Calculated properties

At the r²SCAN level, tetragonal Mn$_{5}$SiB$_{2}$ (I4/mcm) shows a largest site-resolved magnetic moment of 2.39 μ_B, a spontaneous magnetization of 1.39 T, an absolute value of the spin polarization at E$_{F}$ of 45 % and an energy change from FM to the most stable non-FM ordering of 56 meV per magnetic atom. When Mn5SiB2 (I4/mcm) is measured, the saturation moment per atom is 0.7662 μB (polycrystal, 5 K, SQUID magnetometry). According to r²SCAN, NiTaO4 (Cmmm) has a shear modulus of 93 GPa and a Young's modulus (Y) of 242 GPa. At the r²SCAN level, tetragonal AlHg$_{2}$CuS$_{4}$ (I$\bar{4}$2m) shows a volume of 21.9 Å^3/atom. According to r²SCAN, cubic Ni$_{2}$MnMg$_{3}$ (Fd$\bar{3}$m) has a mass per unit volume of 4.33 g/cm3, an E$_{compound}$ − E$_{competing}$ phases of -11 meV per atom, a cohesion energy of 3.11 eV atom⁻¹ and a DOS(E$_{F}$) of 0.55 per eV per atom. At the the RPA on formation and cohesion (on r²SCAN's orbitals) level, γ-CuI shows a cohesive energy E$_{coh}$ from ACFDT-RPA of 2.54 eV atom⁻¹ and a formation energy from exact exchange plus RPA correlation (EXX+RPA) of -0.325 eV atom⁻¹. As measured, CuI (F-43m) has a cohesive energy of 2.65 eV per atom and a formation enthalpy of -16 kcal/mol. At the r²SCAN+rVV10 level, monoclinic InSb$_{3}$Se$_{6}$ (P2$_{1}$/m) shows a shear modulus of 17 GPa and a Young's modulus (Y) of 42 GPa. According to r²SCAN+DMFT at 600 K with a fixed double counting, paramagnetic, LaMo2Si2C (P4/mmm) has a charge gap of the paramagnetic DMFT solution of 0.0 eV and a m*/m$_{band}$ (DMFT) of 1.10. According to r²SCAN, the (0001) surface of trigonal GaFe$_{4}$Mn (P$\bar{3}$m1) has a surface energy σ of 2.26 J m⁻². At the HSE06 level, CdO (Fm-3m) shows a HSE06 Young's modulus of 143 GPa, a shear modulus of 53.3 GPa, a B of 145 GPa, a modulus of rigidity for the most compliant shear plane and direction of 48.3 GPa and a B/G of 2.72. As measured, it has a bulk modulus of 148 GPa (monteponite, 298 K, isothermal, K' fixed at 4). According to r²SCAN, rhombohedral ThB$_{2}$C (R$\bar{3}$m) has an enthalpy of formation of -0.59 eV atom⁻¹. According to GW (G0W0@HSE06), chalcopyrite CaGeN$_{2}$ has a computed bandgap of 4.59 eV. According to r²SCAN, the (10$\bar{1}$1) surface of trigonal Ba$_{2}$H$_{3}$Br (P$\bar{3}$m1) has an E$_{vac}$ − E$_{VBM}$ of 4.29 eV.